Computed values

When LaNd2SnO (P4/mmm) (+2% biaxial strain in the (001) plane) is calculated with DFT (r2SCAN) (remark: doubtful: the cells may be in different spin or electronic states, so their differences needn't come from the stated change), the DOS within ~0.2 eV of EF is 1.373 states/eV per atom, the DOS spin polarization near EF is 67.46 %, the highest spin magnetic moment among all atomic sites is 3.187 μ_B and the total energy per atom referenced to zero strain is 19.41 meV per atom.

When tetragonal V2Ir3Hg (No. 123) (fixed V2Ir3Zn cell) is calculated with DFT (r2SCAN), the DOS within ~0.2 eV of EF is 0.838 states/eV per atom.

We ran MS2 on trigonal Zr3S4Te2 (No. 156) and found that its DOS within ~0.2 eV of EF is 0.242 states/eV per atom.

We ran DFT (PBEsol) on orthorhombic Co2PtCu2Al3 (No. 25) and found that its DOS within ~0.2 eV of EF is 0.472 states/eV per atom.

When trigonal In2SnSTe2 (No. 156) is calculated with DFT (r2SCAN) (remark: doubtful), the DOS within ~0.2 eV of EF is 0.238 states/eV per atom.

We ran DFT (r2SCAN) on tetragonal Ba2FeMoO6 (No. 123) (remark: doubtful) and found that its DOS within ~0.2 eV of EF is 0.184 states/eV per atom, its DOS spin polarization near EF is -99.31 % and its highest spin magnetic moment among all atomic sites is 3.988 μ_B. In the lab, Ba2FeMoO6 (Fm-3m) shows an ordered moment of 4.1 μB (for Fe, 10 K, neutron powder diffraction).

When hexagonal WTiS2Se2 (No. 187) is calculated with optB88-vdW (remark: doubtful: the average over energy may be far from the value at the Fermi level itself, and can even change the other way), the DOS within ~0.2 eV of EF is 0.413 states/eV per atom.

We ran BEEF-vdW on MgCd3S3Se (Pmmm) (+1.5% biaxial strain in the (100) plane, other dimensions held) and found that its DOS within ~0.2 eV of EF is 0.064 states/eV per atom, its total energy per atom referenced to zero strain is 3.773 meV per atom and its average in-plane stress (tensile positive) is 2.153 GPa.

We ran SOGGA11 on CuGe2SSe2 (Imm2) and found that its DOS within ~0.2 eV of EF is 0.325 states/eV per atom.

We ran DFT (LDA) on orthorhombic Bi5As4Te (No. 71) and found that its DOS within ~0.2 eV of EF is 0.362 states/eV per atom.

When tetragonal Mg2Sc2Ti (No. 139) is calculated with hybrid DFT (HSE06), the DOS within ~0.2 eV of EF is 0.380 states/eV per atom.

We ran DFT (r2SCAN) on orthorhombic HfNiGe2 (No. 31) (+3% biaxial strain in (100), no Poisson relaxation) and found that its DOS within ~0.2 eV of EF is 0.433 states/eV per atom, its total energy per atom referenced to zero strain is 19.35 meV per atom and its average in-plane stress (tensile positive) is 5.822 GPa.